## tetragonal PtCoB₂ [I-4m2]
RPBE results
volume: 10 Å³ per atom

## 2H-silicon carbide [P6₃mc]
PBE+D3 results
lowest optical phonon at the zone centre (negative if imaginary): 258.5 cm⁻¹

## Ni2In-type rubidium sulphide
PBE+D3 results
calculated band gap: 2.0 eV

## tetragonal thallium gallium diselenide [I4/mcm]
PET-OMAD-S (machine-learned potential) results
volume: 25 Å³ per atom
measured: volume = 26.01 Å³/atom (diffraction)

## cubic CsRbTiCl₆ [F-43m]
LDA results
lowest optical phonon at the zone centre (negative if imaginary): 63.35 cm⁻¹

## Cr3Si-type trimolybdenum silicide
MACE-MPA-0 (machine-learned potential) results
formation energy: -0.3 eV per atom
measured: formation enthalpy = -116.3 kJ/mol (cubic, 298 K)

## rhombohedral Nb₃W₃PtAl [R3]
PBEsol results
volume: 16 Å³ per atom

## hexagonal AlGa₃B₄N₄P₄ [P-6m2], +3% biaxial (0001) strain at constant perpendicular cell length
PBE+D3(BJ) results
mean distance to the nearest neighbour: 1.889 Å
shortest distance from Ga to its first shell of neighbours: 1.905 Å
longest distance from Ga to its first shell of neighbours: 1.911 Å

## calcite-type manganese(II) carbonate, (0001) biaxial strain, ε = -2%
PBE results
lattice constant a: 4.709 Å
lattice constant c: 16.12 Å
density: 3.699 g/cm³
mean distance to the nearest neighbour: 1.475 Å
shortest distance from C to its first shell of neighbours: 1.298 Å
longest distance from C to its first shell of neighbours: 1.298 Å
measured: unstrained MnCO3 (calcite type, R-3c): a = 4.773, c = 15.642 Å; unstrained MnCO3 (rhombohedral, R-3c): density = 3.7 g/cm³ (single crystal)

## Pt2PdNiSi4 [Pm], -1% uniaxial strain along [001]
PBE results
lattice constant a: 5.514 Å
lattice constant b: 3.565 Å
lattice constant c: 5.896 Å
density: 9.563 g/cm³
mean distance to the nearest neighbour: 2.390 Å
shortest distance from Ni to its first shell of neighbours: 2.359 Å

## monoclinic LiMn₂O₃ [C2/c]
r2SCAN results
remark: not the ground state
magnetic moment: 1.5 μB per atom

## tetragonal Th₃Al₂ [P4/mbm], (001) biaxial strain, ε = -1.5%
r2SCAN results
density of states within about 0.2 eV of the Fermi level: 1.170 states/eV per atom
energy relative to the unstrained cell: 4.054 meV/atom
mean in-plane stress, positive in tension: -1.478 GPa

## tetragonal Li₂InAlTe₄ [I-4]
PET-MAD-S 1.6 (machine-learned potential) results
formation energy: -0.8 eV per atom

## orthorhombic tantala [Cmmm], -1.6% [001] uniaxial strain
PBE results
lowest optical phonon at the zone centre (negative if imaginary): -106.8 cm⁻¹
mean electronic relative permittivity: 5.362
measured: unstrained Ta2O5 (phase not stated): electronic permittivity = 4.84 (refractive index squared)

## orthorhombic MnFeNi₂ [Pmm2]
SCAN results
remark: doubtful: the result may owe much to the strain of another method's geometry
density of states within about 0.4 eV of the Fermi level: 0.667 states/eV per atom
spin polarisation near the Fermi level: -30.31 %
largest spin moment on one atom: 3.434 μB

## tetragonal Nb₂CN [I4/mmm]
PET-OMAD-S (machine-learned potential) results
volume: 11 Å³ per atom

## WMoSe4, sheet, +2.25% uniaxial strain in its plane, at right angles to a shortest lattice vector
MACE-MPA-0 (machine-learned potential) results
energy relative to the unstrained cell: 5.222 meV/atom
uniaxial stress, positive in tension: 2.291 N/m

## trigonal VReS₂Se₂ [P3m1]
LDA results
density of states within about 0.2 eV of the Fermi level: 0.862 states/eV per atom
largest spin moment on one atom: 0.000 μB

## orthorhombic ZrNiGe₂ [Pmc2₁]
PBE results
remark: doubtful: it includes the strain energy of another functional's geometry
formation energy: -0.3 eV per atom

## Ta2PAsS6 [Cm]
PBE+D3(BJ) results
mean distance from the Ta site to its 6 nearest neighbours: 2.512 Å

## monoclinic lutetium niobate [P2/c], (001) biaxial strain, ε = +0.75%
HSE06@PBE results
calculated smallest direct gap: 5.691 eV

## orthorhombic Ca₂TaO₄ [Cmce], using the Ca₂RuO₄ cell parameters
PBEsol results
density of states within about 0.4 eV of the Fermi level: 0.316 states/eV per atom

## gray antimony (Sb), uniaxial strain ∥ [1-100]: -2.25%, transverse dimensions constant
PBE results
energy relative to the unstrained cell: 4.815 meV/atom
uniaxial stress, positive in tension: -2.097 GPa

## SnPbHf2O6 [Amm2]
r2SCAN results
volume: 14 Å³ per atom

## monoclinic Sc₄In₃N₇ [C2/m], -2% [010] uniaxial strain
PBE results
lowest optical phonon at the zone centre (negative if imaginary): 122.2 cm⁻¹
mean electronic relative permittivity: 9.594
long-wavelength refractive index (mean over directions): 3.097

## monoclinic Pt₂SSe₃ [C2/m]
r²SCAN+rVV10 results
remark: doubtful: it includes the strain energy of another functional's geometry
energy relative to the Pm order: -1.410 meV/atom

## tetragonal ScGe₂TaO₈ [I-4]
PBE results
electron effective mass: 1.08 electron masses

## orthorhombic ZnHgSeTe [Pmm2]
PET-MAD-S 1.6 (machine-learned potential) results
volume: 29 Å³ per atom

## pyrochlore yttrium zirconate, (001) biaxial strain, ε = -0.8%
r²SCAN+rVV10 results
remark: doubtful
hole mass (harmonic mean over directions): 0.854 m_e

## delta′-Ti2N [I41/amd], +3% biaxial strain in the (001) plane
LDA results
density of states at the Fermi level: 0.516 states/eV per atom

## trigonal Al₂ScN₃ [P3m1], +4.5% [1-100] uniaxial strain
r2SCAN results
static dielectric constant: 11

## monoclinic LaLuTa₂O₈ [C2], (100) biaxial strain, ε = -2.4%
LDA results
remark: doubtful
hole mass (harmonic mean over directions): 2.572 m_e